Computed values

[DFT-HSE06] tetragonal ordered CuGa0.5Al0.5Te2 in I-4: calculated VBM–CBM gap = 1.63 eV [lab value: CuGa0.5Al0.5Te2 (alloy, I-42d): band gap 1.45 eV (nanostructure)]
[DFT-HSE06] BeIn2S4 in Pc: calculated VBM–CBM gap = 2.88 eV
[DFT-r2SCAN] rhombohedral Li6Pt2Cu in R-3m: calculated VBM–CBM gap = 0.00 eV
[DFT-HSE06] monoclinic NaAgMgZnGa2S6 in C2: calculated VBM–CBM gap = 2.80 eV
[DFT-HSE06] orthorhombic ordered Ba0.5Sr0.5ZrO3 in Pmc21: calculated VBM–CBM gap = 5.01 eV
[DFT-r2SCAN] orthorhombic trilithium tantalate in Pmn21: calculated VBM–CBM gap = 6.04 eV [lab value: Li3TaO4 (alloy, Fm-3m): band gap 4.65 eV]
[DFT-r2SCAN] orthorhombic SrCaBN2Cl in Pnma: calculated VBM–CBM gap = 3.65 eV
[DFT-r2SCAN] Ti4Ta2O13 in C2/m: calculated VBM–CBM gap = 2.91 eV
[DFT-HSE06] orthorhombic Mn2ZrO6 in Pbcn: calculated VBM–CBM gap = 3.06 eV
[GW (G0W0 from r²SCAN)] NaLiNb2Te4 in P-3m1, start: r²SCAN: calculated VBM–CBM gap = 0.83 eV
[r²SCAN+U] orthorhombic dibarium ferrite in Imma: calculated VBM–CBM gap = 2.22 eV
[DFT-HSE06] orthorhombic SrCdHf2O6 in Pmc21: calculated VBM–CBM gap = 4.56 eV